First-principles data

Zr3Si3N8 [No. 146], +1.2% (0001) biaxial strain / GGA-PBEsol / cell volume per atom 11.9 Å³ per atom
In3AlP4 [R3m], -2% biaxial strain in the (0001) plane / GGA-PBEsol / computed band gap E_g 1.00 eV [lab value: In3AlP4 (alloy, P63mc): band gap = 2.05 eV (nanostructure, 300 K, cathodoluminescence)]
ST12 elemental silicon / GGA-PBE (remark: without LO-TO splitting) / highest Γ-point phonon frequency 494 cm-1 [lab value: Si (diamond, Fd-3m): highest zone-centre phonon = 521 cm⁻¹ (Raman scattering)]
Ga2Al2Sb3As [No. 38] / PBE+D3 (remark: doubtful: the gap is so narrow that the bands may be inverted) / electron effective mass 0.03 m_0
Eu5Mn2C6 [No. 166] / PBE+U / largest single-site spin moment (m_max) 6.890 Bohr magnetons
TiSi (titanium monosilicide) [No. 65], +1.2% (100) biaxial strain / WC / computed band gap E_g 0.00 eV [lab value: unstrained TiSi (Pnma): band gap = 0 eV (metallic, no gap)]
Mo4SSe5Te2 [No. 156], +1.6% (0001) biaxial strain / PBE0@PBE / computed band gap E_g 1.35 eV
CaMnS2 [No. 141] / GGA-PBE / Voigt–Reuss–Hill shear modulus 35.64 GPa / Hill Young's modulus E_H 90.66 GPa / Poisson's ratio ν_H in the Hill approximation 0.272 / longitudinal sound velocity v_l (polycrystalline) 5.885 km/s / transverse wave speed c_T in a polycrystalline solid 3.294 km/s